Simulation summary

Sc₃GaO₆ (R3) was studied in r²SCAN, where its strong-absorption edge at α = 10 × 10⁴ cm⁻¹ equals 5.158 eV, its reflectance at 589 nm equals 12.89 %, its n(589 nm) equals 2.120, its extinction coefficient κ (λ = 589 nm) equals 0.000, its n(193 nm) equals 2.514 and its extinction coefficient κ (λ = 193 nm) equals 1.106.
Within SevenNet-0 (machine-learned potential), HfMgTi₂Bi₂ (I4mm) is found to have an elastic constant C44 of 8.39 GPa, an isotropic Poisson ratio (VRH) of 0.396, a longitudinal sound speed in the polycrystalline material of 3.096 km/s, a transverse elastic wave velocity in the polycrystal of 1.286 km/s and a Debye temperature from elastic constants of 151.8 K.
Within HSE, Ba₅P₂OSe (P4/mmm) is found to have a calculated energy band gap of 1.30 eV.
Within PBEsol+DMFT, Y₃NiZn₂Al₃ (P-62m) (-2% uniaxial strain along [0001]) is found to have a calculated energy band gap of 0.00 eV.
Within GGA-PBEsol, CSe₂ (Pbcn) (remark: doubtful: it includes the strain energy of another functional's geometry) is found to have a formation energy from the elements of 0.83 eV atom⁻¹.
Within optB88-vdW, ReSSe (P6₃mc) is found to have a N(E) within ~0.2 eV of E_F of 0.761 states/eV per atom.
Sc₂SbTe (Pmmn) (on the lattice of Sc2SbSe) was studied in GGA-PBEsol, where its N(E) within ~0.2 eV of E_F equals 0.464 states/eV per atom, its VRH shear modulus G equals 48.87 GPa, its E_VRH equals 127.0 GPa, its isotropic Poisson ratio (VRH) equals 0.299, its longitudinal sound speed in the polycrystalline material equals 5.217 km/s and its transverse elastic wave velocity in the polycrystal equals 2.794 km/s.
Within r2SCAN+D3(BJ), W₂TiS₆ (P-6m2) is found to have a calculated density of 5.953 g/cc, a mean nearest-neighbour distance of 2.409 angstrom, a cell length a of 3.213 angstrom, a unit-cell parameter c of 18.97 angstrom and an average Ti-site bond length (6 nearest neighbors) of 2.399 angstrom.
Within HSE, Cs₂TeAt₆ (I4/mmm) is found to have a formation energy from the elements of -1.13 eV atom⁻¹.
Ga₂Al₄Sb₃As₃ (P3m1) was studied in r²SCAN, where its volume per atom equals 25.9 Å³ per atom.
Within HSE, Co₈BC₃ (C2/m) (spins alternating (010) planes) is found to have a N(E) within ~0.4 eV of E_F of 0.201 states/eV per atom, a spin polarisation in the vicinity of the Fermi level of -8.69 % and a maximum local spin moment of 1.631 μ_B.
Within OFR2, YNi₂Zn (Pmma) is found to have a N(E) within ~0.2 eV of E_F of 0.704 states/eV per atom.
LaAs₂ (Cmmm) was studied in GGA-PBEsol, where its volume per atom equals 23.5 Å³ per atom. As measured, LaAs2 (Cc) has a volume of 24.90 Å³/atom (295 K, diffraction).
Within r²SCAN, TiMn₂Fe₅ (I4/mmm) (remark: doubtful: it relaxed to a cell whose proportions differ from the given one's by over 8%) is found to have a N(E) within ~0.2 eV of E_F of 0.764 states/eV per atom, a spin polarisation in the vicinity of the Fermi level of -47.39 %, a maximum local spin moment of 3.606 μ_B and an orbital magnetic moment of the most magnetic element of 0.048 μ_B.
FeNb2O6 (P42/mnm) was studied in r2SCAN+rVV10, where its calculated energy band gap equals 0.22 eV. Experimentally, FeNb2O6 (columbite, Pbcn) has a band gap of 2.08 eV (Fe2+ to Nb5+ charge transfer).
Within HSE, beta-cristobalite SiO₂ (I-42d) is found to have a calculated energy band gap of 7.59 eV. When SiO2 (α-quartz, P3121) is measured, the band gap is 8.9 eV.
Within PET-OMat-S (machine-learned potential), PtPdGe2 (Pmn21) is found to have a volume per atom of 16.8 Å³ per atom.
Within GGA-PBEsol, Cd₄SnSe₅ (I4/mmm) (+0.75% uniaxial strain along [110]) is found to have a N(E) within ~0.2 eV of E_F of 0.172 states/eV per atom, an elastic strain energy of 0.309 meV/atom and a uniaxial stress (+ tensile, − compressive) of 0.714 GPa.
Within GGA-PBEsol, Sr3MoO6 (P21/c) (+2% biaxial strain in the (100) plane) is found to have a volume per atom of 14.8 Å³ per atom.
NaGaAsH (P63mc) was studied in GGA-PBEsol (remark: without LO-TO splitting), where its maximum zone-center phonon frequency (no LO-TO splitting) equals 1619 cm^-1.
C₂₈H₃₂CdO₉ (C2) (at 1.5 GPa) was studied in HSE06+D3(BJ), where its calculated direct band gap equals 3.686 eV.
Within r²SCAN, Ag₄Pt₄Bi (I4/mmm) is found to have a volume per atom of 17.2 Å³ per atom.
Within Stillinger-Weber (force field), Cd₄SSeTe₂ (P-4m2) is found to have a VRH shear modulus G of 25.37 GPa, an E_VRH of 64.75 GPa, an elastic constant C11 of 80.39 GPa, an elastic constant C12 of 26.50 GPa, an elastic constant C13 of 35.79 GPa and an elastic constant C33 of 77.55 GPa.
HgZn3S3Se (P3m1) was studied in LDA, where its volume per atom equals 20.6 Å³ per atom.
PtNi₃Si₄ (Cmc2₁) (+0.75% shear strain between [100] and [010]) was studied in r²SCAN, where its mean nearest-neighbour distance equals 2.301 angstrom, its shortest Pt nearest-neighbour distance equals 2.372 angstrom and its first-shell Pt bond distance (max.) equals 2.795 angstrom.
Within MACE-MPA-0 (machine-learned potential), Ti₃Co₇ (C2/m) is found to have a volume per atom of 12.0 Å³ per atom.
Within TPSS, PbSnTe₂ (P-1) is found to have a calculated direct band gap of 0.587 eV.
Within r2SCAN+rVV10, MoZrSnSe6 (P312) is found to have a volume per atom of 24.5 Å³ per atom.
Within PET-MAD-S 1.6 (machine-learned potential), Ba₂Ag₂HfS₅ (C2/m) (remark: without LO-TO splitting) is found to have a maximum zone-center phonon frequency (no LO-TO splitting) of 335 cm^-1.
SnPt₃Se₈ (C2/m) (+3.38% shear strain between [010] and [100]) was studied in LDA (remark: doubtful: the gap is so narrow that the bands may be crossed or inverted), where its calculated energy band gap equals 0.11 eV.
Ba₂LuTaO₆ (P4/mmm) was studied in TPSS (remark: doubtful: it includes the strain energy of another functional's geometry), where its formation energy from the elements equals -3.17 eV atom⁻¹.
Within AM05, CaInCl3 (R3m) is found to have a formation energy from the elements of -1.68 eV atom⁻¹.